ε-InSe / HSE06+D3(BJ) / computed widest band gap in the vicinity of the Fermi level: 1.139 eV / computed HOMO-LUMO energy gap ΔE_HL: 1.139 eV; vs expt.: band gap 1.31 eV (4 K, near-band-edge photoluminescence peak)
Al2SrAs2 [R-3m], indium on the aluminum site (In_Al), 1 out of 14 / HSE06 hybrid DFT / computed widest band gap in the vicinity of the Fermi level: 0.674 eV / computed HOMO-LUMO energy gap ΔE_HL: 0.674 eV